K$_4$P$_2$S$_6$·4H$_2$O(0 0 1) (P2$_1$/c), terminated by O (out of SO) over S (out of SO) and 2 H, from the bulk band edges by r2SCAN => VBM depth below vacuum 5.12 eV
La4 O12 Ti3(10$\bar{1}$1) (R$\bar{3}$), terminated by O over Ti, from the bulk band edges by HSE06 => VBM depth below vacuum 7.24 eV
low-temperature germanium disulphide(1 1 1) (Fdd2), terminated by S over Ge and S, from the bulk band edges by HSE06 => VBM depth below vacuum 7.19 eV
RhSbS (P213), (210) surface, ending in S over S and 2 Rh, from the bulk band edges by r2SCAN => VBM depth below vacuum 5.38 eV
LiMgInMo3O12 (P-1), (010) surface, ending in O over 2 O and Mo, from the bulk band edges by r2SCAN => VBM depth below vacuum 8.86 eV
Cd1 Mg3 Te4(2 1 0) (P$\bar{4}$3m), terminated by Cd (out of MgCd) over half a plane of Te, half a plane of Mg and 2 Te, from the bulk band edges by r²SCAN+rVV10 => VBM depth below vacuum 5.77 eV
BiSc3S6 (P21/m), (10-1) surface, ending in S over Sc, from the bulk band edges by r2SCAN => VBM depth below vacuum 5.99 eV
sodium metathioborate (NaBS$_2$) (R$\bar{3}$c), (11$\bar{2}$0) face, terminated by Na (out of Na$_2$S) over NaS (out of Na$_2$S) and S, from the bulk band edges by HSE06 => VBM depth below vacuum 4.96 eV
SrGe2O5 (C2/c), (011) surface, ending in O over O, O and SrO, from the bulk band edges by r2SCAN => VBM depth below vacuum 6.39 eV
SnV4S8 (F-43m), (110) surface, ending in S (out of VS) over half a plane of S, V (out of VS), SnV2S4, VS, 2 S, VS and SnV2S4, from the bulk band edges by r2SCAN => VBM depth below vacuum 5.46 eV
yttrium thiophosphate (YPS$_4$) (I4$_1$/acd), (1 1 2) face, terminated by S over half a plane of S and S, from the bulk band edges by r2SCAN => VBM depth below vacuum 6.78 eV
Cs$_3$NaPt$_2$(CN)$_8$·3H$_2$O(1 1 $\bar{1}$) (C2/c), terminated by N over C, NH, Cs (out of CsC), C, H, Pt (out of PtN), half a plane of C$_2$O$_2$, N (out of PtN), C (out of CsC), Cs, N and H, from the bulk band edges by r²SCAN+rVV10 => VBM depth below vacuum 5.97 eV
AgInS2 (R-3m), (10-11) surface, ending in half a plane of Ag over S, from the bulk band edges by HSE06 => VBM depth below vacuum 6.08 eV
Ba3 O26 Si4 Ta6(0001) (P$\bar{6}$2m), terminated by 6 O over 3 Ta, from the bulk band edges by r2SCAN => VBM depth below vacuum 8.37 eV
dithallium tritelluride (Tl$_2$Te$_3$) (C2/c), (1 0 0) face, terminated by Tl over Te, from the bulk band edges by HSE06 => VBM depth below vacuum 4.42 eV
Bi6GeSe10 (R-3m), (0001) surface, ending in Se over Bi, Se, Bi, Se, Se, Bi, Se and Ge, from the bulk band edges by HSE06 => VBM depth below vacuum 5.80 eV
Ag1 Mo1 O6 P1(0 1 0) (P2$_1$/c), terminated by Ag over O and AgO, from the bulk band edges by HSE06 => VBM depth below vacuum 7.99 eV
N2 Sr1 Zn2(10$\bar{1}$1) (P$\bar{3}$m1), terminated by Zn over N, from the bulk band edges by r2SCAN => VBM depth below vacuum 3.04 eV
Ba3 Ca2 N6 Si2(1 1 $\bar{1}$) (C2/c), terminated by half a plane of Ca over N, from the bulk band edges by r2SCAN => VBM depth below vacuum 1.89 eV
Cr1 Cu1 S4 Sn1(1 1 0) (Imma), terminated by half a plane of Cu over S, from the bulk band edges by HSE06 => VBM depth below vacuum 6.02 eV
α-GeSe (Pnma), (100) surface, ending in Ge over Se, from the bulk band edges by r²SCAN+rVV10 => VBM depth below vacuum 4.87 eV; vs experiment: ionisation energy 5.12 eV (orthorhombic layered, (100) face, UPS)
Ca2 Se4 Si1(1 0 0) (Pnma), terminated by Ca over 2 Se, from the bulk band edges by HSE06 => VBM depth below vacuum 6.91 eV
F7 Sn1 Y1(1 0 0) (P2$_1$), terminated by F over F and F, from the bulk band edges by HSE06 => VBM depth below vacuum 11.98 eV
Ca2 Ga1 Nb1 O6(1 1 1) (C2/m), terminated by half a plane of O over half a plane of O and O, from the bulk band edges by HSE06 => VBM depth below vacuum 7.93 eV
magnesium tetraphosphide (MgP$_4$) (P2$_1$/c), (0 0 1) face, terminated by half a plane of P over 2 P, from the bulk band edges by HSE06 => VBM depth below vacuum 5.68 eV
Ba1 O10 Sc2 Si3(0 0 1) (P2$_1$/m), terminated by 2 O (out of BaO$_2$) over Ba (out of BaO$_2$) and Si$_2$O$_2$, from the bulk band edges by r2SCAN => VBM depth below vacuum 6.85 eV
C$_4$H$_{10}$N$_2$O$_{10}$Zn(0 0 1) (C2/c), terminated by 2 O over O, N and Zn, from the bulk band edges by HSE06 => VBM depth below vacuum 8.93 eV
Ge1 Na1 Nd3 S7(10$\bar{1}$0) (P6$_3$), terminated by S over S and Nd, from the bulk band edges by r2SCAN (remark: 4f levels left out) => VBM depth below vacuum 6.08 eV
beta-Zn2V2O7 (C2/m), (110) surface, ending in O over O and Zn, from the bulk band edges by HSE06 => VBM depth below vacuum 8.30 eV
neodymium borate (NdBO$_3$) (Pnma), (1 0 0) face, terminated by BO$_3$ over Nd, from the bulk band edges by r2SCAN (remark: 4f levels left out) => VBM depth below vacuum 6.36 eV
Ga2 Ge1 Te1(1 0 1) (I$\bar{4}$2d), terminated by half a plane of Ga over Te, from the bulk band edges by r²SCAN+rVV10 => VBM depth below vacuum 4.72 eV
Na1 O11 P3 U1(0 1 0) (P2$_1$/c), terminated by NaO over 2 O, from the bulk band edges by r2SCAN => VBM depth below vacuum 7.56 eV